Calculated properties

LaPbO (P4/nmm)
functional: TM
atomic volume: 23.7 Å^3/atom

Ag2HgGeS2Se2 (P1)
functional: PBEsol
atomic volume: 24.0 Å^3/atom

GdKO3Pd (No. 12)
functional: PET-OMat-S (machine-learned potential)
atomic volume: 15.6 Å^3/atom
expt.: volume = 15.04 Å³/atom (294 K, diffraction)

Ag3I2ClBr6 (C2/m)
functional: HSE06
atomic volume: 33.1 Å^3/atom

Ge3SiSn6 (No. 160)
functional: r2SCAN
atomic volume: 29.8 Å^3/atom

Cl4Cs2I2Te (No. 139)
functional: r2SCAN
atomic volume: 37.7 Å^3/atom

AsMo3 (No. 223)
functional: r2SCAN
atomic volume: 15.1 Å^3/atom

MnRuScSi2 (No. 119)
functional: PET-OMat-S (machine-learned potential)
atomic volume: 15.4 Å^3/atom

Ag10Cu3Au (Pm)
functional: EAM (force field)
atomic volume: 16.1 Å^3/atom

Mn2Ga2AlIn (Amm2)
functional: r2SCAN
remark: doubtful
atomic volume: 17.7 Å^3/atom

MgPd2Sr (No. 166)
functional: N12
atomic volume: 22.5 Å^3/atom

Pd3Te2 (No. 63)
functional: PBEsol
atomic volume: 19.2 Å^3/atom

CdLi2Se4Si (No. 121)
functional: SCAN
atomic volume: 23.8 Å^3/atom

BiCaMg2P (No. 156)
functional: r2SCAN
atomic volume: 25.6 Å^3/atom

MgCd2Sc6In3 (C2/m)
functional: PBEsol
atomic volume: 21.5 Å^3/atom

bismuth niobate (No. 15)
functional: r2SCAN
atomic volume: 13.2 Å^3/atom
expt.: BiNbO4 (P-1): volume = 13.55 Å³/atom (diffraction)

AlO6RuSr (No. 149)
functional: MACE-MPA-0 (machine-learned potential)
atomic volume: 13.7 Å^3/atom

DyCuSn (P63mc)
functional: r2SCAN
atomic volume: 22.0 Å^3/atom

AsOPTi6 (No. 8)
functional: WC
atomic volume: 14.0 Å^3/atom

vanadium(III) oxide (No. 12)
functional: r2SCAN
atomic volume: 9.5 Å^3/atom
expt.: V2O3 (R-3c): volume = 9.88 Å³/atom (diffraction)

AgAuS8Sc2Sn2 (No. 44)
functional: TPSSh
atomic volume: 22.2 Å^3/atom

Al3Cu2HfNiSc2 (No. 38)
functional: r2SCAN+rVV10
atomic volume: 16.0 Å^3/atom

Al3Au2HfNiZr2 (No. 38)
functional: SevenNet-l3i5 (machine-learned potential)
atomic volume: 18.0 Å^3/atom

PPdSr (No. 38)
functional: MACE-MPA-0 (machine-learned potential)
atomic volume: 22.2 Å^3/atom